Simulation summary

(11-20) AgGaTe2 surface (space group #160), 8.9 Å film by HISS+SOC (remark: doubtful: it includes the strain energy of another functional's geometry) => specific surface energy 0.1 J/m^2
K2PbSSe (space group #11) by PET-OMat-S (machine-learned potential) => bulk elastic modulus 12 GPa
Ca3MgPd8 (space group #8), neutral magnesium-on-palladium antisite defect (site 3 of 4), 36-atom cell, from the pure elements by HSE06 (remark: doubtful: it includes the strain energy of another functional's geometry) => defect formation enthalpy ΔH_f -0.4 eV
Rb5H3Cl2 (space group C2/m), (010) surface, 4.3 Å film by r²SCAN (remark: doubtful: the cells may differ in a second way, such as a distortion that only some of them made, so their differences needn't come from the stated change) => IP 3.9 eV
CaIn6Ga (space group #123), neutral gallium vacancy, 32-atom cell by PBEsol => density of states within about 0.4 eV of the Fermi energy 0.469 states/eV per atom
tetragonal CaWO4 by LDA => computed maximum bandgap in the neighbourhood of the Fermi energy 4.008 eV, computed HOMO-LUMO gap 4.008 eV
ZrCu9In2 (space group #166), neutral copper vacancy (site 2 of 3), 36-atom cell by HSE06 => density of states within about 0.4 eV of the Fermi energy 0.374 states/eV per atom
V6IrGa (space group #200), neutral vanadium vacancy, 32-atom cell, from the pure elements by PBEsol => defect formation enthalpy ΔH_f 2.8 eV
(11-20) CsScS2 surface (space group #194), 7.7 Å film by SOGGA => conduction band minimum below the vacuum level 1.9 eV
Pd2AuAgSn4 (space group #164), neutral carbon in an interstitial position, 32-atom cell, from the pure elements by PBEsol (remark: doubtful) => defect formation enthalpy ΔH_f 3.8 eV
Zn3Ta2O8 (space group #15), tin dopant on a tantalum site, 1 in 4 by v2-sregTM => cell spin magnetic moment 0.999 Bohr magnetons, maximum atom-resolved spin moment 0.249 Bohr magnetons
(100) ZrAg2 surface (space group #139), 8.8 Å film by HSEsol (remark: doubtful: it includes the strain energy of another functional's geometry) => specific surface energy 1.8 J/m^2
(010) PdAu2Sn4 surface (space group #12), 4.2 Å film by r²SCAN+SOC => computed electronic band gap 0.0 eV
Sc5CoGa4 (space group #123) by SevenNet-l3i5 (machine-learned potential) => single-crystal elastic constant C11 105.4 GPa, single-crystal elastic constant C12 59.38 GPa, single-crystal elastic constant C13 72.82 GPa, single-crystal elastic constant C33 83.86 GPa, single-crystal elastic constant C44 -18.27 GPa
MgMoO4 (space group #15), 2D sheet, 2 layers by r²SCAN+D3(BJ) => computed minimum vertical band gap 3.515 eV [experimental value: MgMoO4 (C2/m): optical gap = 4.97 eV (the energy at which the edge's Urbach tails converge, from 100 to 500 K, by optical absorption, on a single crystal)]
IrSn4 (space group P4/nbm), (100) surface, 9.5 Å film by PBEsol (remark: doubtful) => density of states within about 0.2 eV of the Fermi energy 0.676 states/eV per atom
Ti3Ru4Zn (space group R-3m), (11-20) surface, 4.3 Å film by r²SCAN => specific surface energy 2.5 J/m^2
(010) In5N2As2Sb surface (space group #8), 8.0 Å film by r²SCAN => specific surface energy 0.5 J/m^2
Ti4Cu3 (space group P6/mmm) by PET-OMAD-S (machine-learned potential) => formation enthalpy -0.1 eV/atom
In3Al3PAs5 (space group #1), neutral indium vacancy (site 3 of 3), 36-atom cell by r²SCAN => computed maximum bandgap in the neighbourhood of the Fermi energy 1.148 eV, computed HOMO-LUMO gap 0.000 eV
CsCl-type RuAl, hafnium dopant on an aluminum site, 1 in 16 by r²SCAN => substitution energy -0.4 eV
GaAl2PAs2 (space group Immm), (100) surface, 7.2 Å film by PBEsol => specific surface energy 0.7 J/m^2
2H-Au, substitutional copper dopant, 1 in 36 by r²SCAN => mean dopant–neighbour distance over the 12 closest atoms 2.863 Å, relative change in volume per atom -0.834 %
(110) Ti2CrIr surface (space group #225), 8.6 Å film by r²SCAN => density of states within about 0.2 eV of the Fermi energy 0.723 states/eV per atom, spin polarization near the Fermi level -44.79 %, maximum atom-resolved spin moment 3.619 Bohr magnetons
HfNbTe4 (space group #164), neutral hafnium-on-niobium antisite defect, 24-atom cell, from the pure elements by vdW-DF3-opt2 => defect formation enthalpy ΔH_f -1.1 eV
PdZn8 (space group I4/mmm), Mg substituting for Zn (next to 2 Pd and 10 Zn), 1 in 24 by HSE06 (remark: doubtful: it includes the strain energy of another functional's geometry) => substitution energy -0.1 eV
Ti2TaRuAl4 (space group #25), neutral titanium-on-tantalum antisite defect, 32-atom cell by r²SCAN => density of states within about 0.4 eV of the Fermi energy 0.640 states/eV per atom
FePtNi3 (space group #8) by PBEsol => magnetic moment per atom 1.0 μ_B/atom
Y4AsSe3 (space group #139), nitrogen dopant on a selenium site (site 1 of 2), 1 in 12 by PBEsol => substitution energy 1.0 eV
(11-20) NiTe surface (space group #160), 5.2 Å film by r²SCAN => WF 4.7 eV
Sr2IrN2 (space group #139) by PET-MAD-S 1.6 (machine-learned potential) => softest optical mode frequency at q = 0 (negative if unstable) 105.4 cm⁻¹
La3ZnIn2 (space group P-3m1) by MACE-MPA-0 (machine-learned potential) => single-crystal elastic constant C44 16.39 GPa, Poisson's ratio (Hill) 0.327, v_L (polycrystal) 3.278 km s⁻¹, polycrystalline transverse sound velocity 1.662 km s⁻¹, elastic-constant Debye temperature T_D 179.2 K